DFT results

HSE06 predicts that NbAlC in #129 has a calculated band-gap energy of 0.00 eV. In the lab, MoNi3 (Pmmn) shows a volume of 11.90 Å³/atom (diffraction). PBEsol gives D022 MoNi3 in #139 an atomic volume of 11.4 Å³ per atom. DD-r2SCANH gives CsSnAlF6 in #1 a calculated direct band gap of 8.476 eV. HSE06 predicts that AuSbF6 in #148 has an elastic modulus C33 of 10.01 GPa, an elastic modulus C44 of 1.23 GPa, a VRH Poisson's ratio of 0.384, a polycrystalline longitudinal sound velocity of 1.066 km s⁻¹, an aggregate shear-wave velocity VS of 0.463 km s⁻¹ and a Debye temperature from elastic wave velocities of 58.01 K. PBEsol predicts that K3OI in #123 has a highest zone-center phonon frequency of the computed cell of 273.2 cm⁻¹. mBEEF predicts that Zr6GaSb in Pm-3 has a near-Fermi-level density of states (DOS, window half-width ≈ 0.2 eV) of 1.247 states/eV per atom. HSE12s predicts that Pt7Ni2 in #162 ((11-20) plane strained biaxially by +0.8%) (remark: doubtful) has an atomic volume of 14.8 Å³ per atom. optB88-vdW gives CsRbH2 in #160 a minimum optical phonon frequency ω_min at the Γ point (imaginary modes negative) of 43.83 cm⁻¹. PBEsol predicts that ZnAl4As4S in R3m (+2.4% biaxial strain in the (0001) plane) (remark: doubtful) has an ε(0) of 11.9. r2SCAN predicts that 1T-palladium diselenide ([0001], [1-100] shear strain component = +0.75%) has an average nearest-neighbor distance of 2.527 Å, a shortest Pd–neighbor distance in the first coordination shell of 2.527 Å and a distance from palladium to the furthest atom in its first coordination sphere of 2.528 Å. PBEsol gives Ba3SnS4 in #25 (under an applied pressure of 2 GPa) (remark: doubtful) an ε∞ (isotropic average) of 7.665 and a direction-averaged n(0) of 2.768. PBEsol predicts that BaBi2O6 in P-31m has an ε∞ (isotropic average) of 4.386, a direction-averaged lattice contribution to the thermal conductivity at room temperature of 3.548 W m-1 K-1, a 300 K lattice thermal conductivity (LTC) transverse to the c axis of 4.144 W m-1 K-1, a c-axis lattice thermal conductivity at room temperature of 2.356 W m-1 K-1, an isotropic average of the lattice thermal conductivity tensor at room temperature in the absence of isotopic disorder of 3.553 W m-1 K-1 and a direction-averaged n(0) of 2.094. rVV10 gives Y2GeBr2 in #166 an incompressibility of 31 GPa. PET-MAD-S 1.6 (machine-learned potential) gives BaSrPt in #107 an incompressibility of 26 GPa. HISS gives NbFe4Pd in #216 an atomic volume of 13.9 Å³ per atom. PBEsol gives LaGaSe2 in #4 ((001) plane strained biaxially by +2%) (remark: without LO-TO splitting) a highest optical phonon frequency at Γ of 214 cm⁻¹.